Computed values

Ba₂ZnSb₂ (space group No. 72)
functional: HSEsol
net magnetic moment μ: 0.00 μ_B/atom

ErNiSi (space group No. 62)
functional: DFT-r2SCAN
remark: 4f moments left out
net magnetic moment μ: 0.00 μ_B/atom

YHfNi (space group No. 129)
functional: DFT-r2SCAN
net magnetic moment μ: 0.00 μ_B/atom

RaMg₂Sb₂ (space group No. 164)
functional: r²SCAN+rVV10
net magnetic moment μ: 0.00 μ_B/atom

Mn₂Be₃B₂ (space group No. 12)
functional: DFT-r2SCAN
net magnetic moment μ: 0.00 μ_B/atom

MgMnF₅ (space group No. 15)
functional: r²SCAN+U
net magnetic moment μ: 0.00 μ_B/atom

rhombohedral trinickel carbide
functional: DFT-r2SCAN
net magnetic moment μ: 0.00 μ_B/atom

wolframite-type manganese(II) molybdate
functional: DFT-HSE06
net magnetic moment μ: 0.00 μ_B/atom

HfZr₂N₄ (space group No. 62)
functional: DFT-HSE06
net magnetic moment μ: 0.00 μ_B/atom

MnRuSn4 (space group I422)
functional: DFT-r2SCAN
remark: the magnetic order is undecided
net magnetic moment μ: 0.00 μ_B/atom

Eu2Pd3AuGa4 (space group P4mm)
functional: DFT-r2SCAN
remark: the magnetic order is undecided
net magnetic moment μ: 0.00 μ_B/atom

BaAg₂GeTe₄ (space group No. 23)
functional: r²SCAN+rVV10
net magnetic moment μ: 0.00 μ_B/atom

Sc₂Al (space group No. 194)
functional: DFT-r2SCAN
remark: the magnetic order is undecided
net magnetic moment μ: 0.26 μ_B/atom

Ti₃Co₅ (space group No. 229)
functional: DFT-r2SCAN
net magnetic moment μ: 0.62 μ_B/atom

matlockite-type barium fluoride bromide
functional: DFT-r2SCAN
net magnetic moment μ: 0.00 μ_B/atom

Sr₂Al₃Si (space group No. 25)
functional: DFT-r2SCAN
net magnetic moment μ: 0.00 μ_B/atom

Cd(NH₂)I (space group No. 51)
functional: r²SCAN+rVV10
net magnetic moment μ: 0.00 μ_B/atom

CaAs₂P (space group No. 2)
functional: r²SCAN+rVV10
net magnetic moment μ: 0.00 μ_B/atom

Mn5Co6Ge (space group P-3m1)
functional: DFT-r2SCAN
net magnetic moment μ: 1.75 μ_B/atom

bronze-phase titania
functional: DFT-HSE06
net magnetic moment μ: 0.00 μ_B/atom

TmMgGa (space group No. 189)
functional: r²SCAN+rVV10
remark: 4f moments left out
net magnetic moment μ: 0.00 μ_B/atom

Sn₅S₆ (space group No. 2)
functional: DFT-r2SCAN
net magnetic moment μ: 0.00 μ_B/atom

Ni6O7 (space group P-1)
functional: r²SCAN+U
net magnetic moment μ: 0.00 μ_B/atom

TiRh₈ (space group No. 139)
functional: DFT-r2SCAN
net magnetic moment μ: 0.00 μ_B/atom

B1 barium monoxide
functional: r²SCAN+rVV10
net magnetic moment μ: 0.00 μ_B/atom

α-Fe₆Ga₅
functional: DFT-r2SCAN
net magnetic moment μ: 1.35 μ_B/atom

FeGa₂Al₆ (space group No. 189)
functional: DFT-r2SCAN
net magnetic moment μ: 0.00 μ_B/atom

double perovskite barium ferromolybdate
functional: DFT-r2SCAN
net magnetic moment μ: 0.40 μ_B/atom
experiment: saturation moment per atom = 0.39 μB (powder, 5 K, SQUID magnetometry at 5 T)

SnSiTe₃ (space group No. 162)
functional: DFT-r2SCAN
net magnetic moment μ: 0.00 μ_B/atom

barium chloride iodide (space group No. 62)
functional: r²SCAN+rVV10
net magnetic moment μ: 0.00 μ_B/atom

MgTeF₆ (space group No. 148)
functional: DFT-r2SCAN
net magnetic moment μ: 0.00 μ_B/atom

ordered Sb₂Te₁.₅Se₁.₅ (space group No. 8)
functional: DFT-r2SCAN
net magnetic moment μ: 0.00 μ_B/atom